Computed values

LDA run on Pb3SnTi2O9 (space group Cm, monoclinic), +0.5% [010] uniaxial strain (remark: doubtful: the cell may not be fully relaxed) finished: average Poisson strain = -0.138 %
MEAM (force field) run on wurtzite AlN (space group P63mc), -1% uniaxial strain along [0001] finished: strain energy Es = 0.772 meV per atom, uniaxial stress (tension positive) = -2.330 GPa
vdW-DF-cx run on BiSbSe3 (space group R3m), at 8 GPa finished: cell volume per atom = 24.0 Å^3/atom
LDA run on WPI (space group P-6m2, hexagonal) finished: cell volume per atom = 19.6 Å^3/atom
PET-OMat-S (machine-learned potential) run on BaCaLuAsO6 (space group P42/mmc, tetragonal), biaxially strained by +1% in the (001) plane finished: cell volume per atom = 13.3 Å^3/atom
GGA-PBEsol run on Na2H6SnSe6, 2D slab finished: out-of-plane distance between the outermost atoms = 5.055 Å, a-axis length = 7.630 Å, average distance from the Se site to its first coordination shell = 1.483 Å
GGA-PBEsol run on CuNiSeTe (space group R3m, rhombohedral), pressure: 4 GPa finished: (V − V0)/V0 = -3.445 %
GGA-PBEsol run on wurtzite zinc selenide (remark: without LO-TO splitting) finished: highest phonon wavenumber at q = 0 (without LO–TO splitting) = 214 1/cm [experiment: ZnSe (zincblende, F-43m): highest zone-centre phonon 207 cm⁻¹ (Raman scattering)]
GGA-PBE run on cubic CsO4Cl (space group F-43m), +1.2% biaxial strain in the (111) plane finished: computed electronic band gap = 5.30 eV
r²SCAN run on pre-perovskite lead titanate, biaxially strained by +2.4% in the (001) plane finished: strain energy Es = 4.012 meV per atom, ⟨σ∥⟩ (tension positive) = 2.011 GPa
GGA-PBEsol run on HfTiN2O (space group Cm, monoclinic), +2.25% shear, axes [100] and [010] (remark: doubtful: the cells may differ in a second way, such as a distortion that only some of them made, so their differences needn't come from the stated change) finished: conduction-band effective mass = 1.94 mₑ
PET-MAD-S 1.6 (machine-learned potential) run on MgCd3S3Se (space group Pm, monoclinic) finished: wavenumber of the lowest-lying optical phonon at the Brillouin zone centre (negative if imaginary) = 39.42 1/cm
GFN1-xTB (tight binding) run on tungsten diselenide (WSe2) (space group Pa-3, cubic) finished: cell volume per atom = 19.3 Å^3/atom [experiment: WSe2 (P63/mmc): volume 20.26 Å³/atom (diffraction)]
GGA-PBEsol run on In2Ga2PSbAs2 (space group C2, monoclinic), pressure: 6 GPa finished: cell volume per atom = 24.1 Å^3/atom
HSEsol run on WMoO4 (space group P21/c, monoclinic) finished: computed electronic band gap = 0.00 eV
GGA-PBE run on wurtzite indium phosphide, uniaxial [0001] strain of +4.5%, laterally clamped (remark: without LO-TO splitting) finished: highest phonon wavenumber at q = 0 (without LO–TO splitting) = 287 1/cm [experiment: unstrained InP (zinc blende (B3), F-43m): highest zone-centre phonon 306.9 cm⁻¹ (confocal micro-Raman)]
rev-vdW-DF2 run on HfSSe (space group P3m1, trigonal), uniaxial [1-100] strain of +1.5%, laterally clamped (remark: without LO-TO splitting) finished: highest phonon wavenumber at q = 0 (without LO–TO splitting) = 298 1/cm
PET-MAD-S 1.6 (machine-learned potential) run on vanadium nitride (VN) (space group P63mc, hexagonal), biaxially strained by +1% in the (0001) plane finished: cell volume per atom = 10.8 Å^3/atom [experiment: unstrained VN (Fm-3m): volume 8.79 Å³/atom (diffraction)]
MACE-MPA-0 (machine-learned potential) run on Ge11Sn (space group P3m1) finished: elastic constant C44 = 32.16 GPa, Poisson's ratio (Voigt–Reuss–Hill average) = 0.276, empirically estimated Vickers hardness = 5.511 GPa, aggregate compressional wave velocity VP = 4.751 km s⁻¹, speed of sound (shear waves, polycrystal) = 2.642 km s⁻¹, elastic-constant Debye temperature TD = 302.5 K
PET-OMat-S (machine-learned potential) run on In4GaAlSb6 (space group Pm) (remark: without LO-TO splitting) finished: highest phonon wavenumber at q = 0 (without LO–TO splitting) = 282 1/cm
GGA-PBEsol run on Pt2In3Al (space group Cmmm, orthorhombic), under biaxial strain of -4.5% in the (001) plane, other dimensions fixed finished: average nearest-neighbour interatomic distance = 2.571 Å, shortest Pt nearest-neighbour distance = 2.493 Å, maximum first-shell Pt–neighbour separation r_max = 2.738 Å
HSE06@PBE run on GeSi4C5 (space group Cm, monoclinic) finished: computed electronic band gap = 2.33 eV
PBE+D4 run on chalcopyrite copper indium diselenide finished: cell volume per atom = 24.7 Å^3/atom [experiment: volume 24.26 Å³/atom (diffraction)]
GGA-PBE run on Ag2NiO2 (space group R-3m) finished: DOS within ~0.2 eV of EF = 0.513 states/eV per atom, spin polarisation near the Fermi level = 62.60 %, largest local spin magnetic moment μ_spin = 0.515 μB
PBE+D3 run on AgBr (space group Fm-3m), on the lattice of AgCl finished: GH = 13.83 GPa, Hill-averaged Young's modulus = 39.33 GPa, elastic constant C11 = 141.7 GPa, elastic constant C12 = 54.35 GPa, elastic constant C44 = 4.73 GPa [experiment: unstrained AgBr (rock salt, Fm-3m): shear modulus 8.89 GPa (298 K, Hill average of single-crystal constants, ultrasonic pulse)]
GGA-PBEsol run on Cs2PbSnI6 (space group P4/m, tetragonal), biaxially strained by -1.2% in the (001) plane finished: strain energy Es = 1.508 meV per atom, ⟨σ∥⟩ (tension positive) = -0.425 GPa
GW (G0W0 from PBE) run on WMoSe4 (space group P-6m2, hexagonal) (remark: doubtful) finished: computed electronic band gap = 1.23 eV [experiment: Mo0.5W0.5Se2 (monolayer, P63/mmc): optical gap 1.57 eV (monolayer, 300 K, photoluminescence)]
HSE06@PBE run on ZrWO5 (space group Pmm2, orthorhombic), pressure: 5 GPa finished: computed electronic band gap = 2.62 eV
PBE+U run on RuCr2O6 (space group P42/mnm, tetragonal) finished: largest local spin magnetic moment μ_spin = 2.790 μB
rev-vdW-DF2 run on Pb4S2SeTe (space group Pmm2, orthorhombic) finished: formation energy = -0.49 eV/atom
GGA-PBE run on WCrN2 (space group P3m1, trigonal), at the lattice parameters of WMoN2 finished: DOS within ~0.2 eV of EF = 0.290 states/eV per atom, spin polarisation near the Fermi level = 26.27 %, largest local spin magnetic moment μ_spin = 1.615 μB
mBJ run on K3Sb2Cl9 (space group P321, trigonal), biaxially strained by +3% in the (0001) plane finished: hole effective mass (harmonic mean over directions) = 0.874 mₑ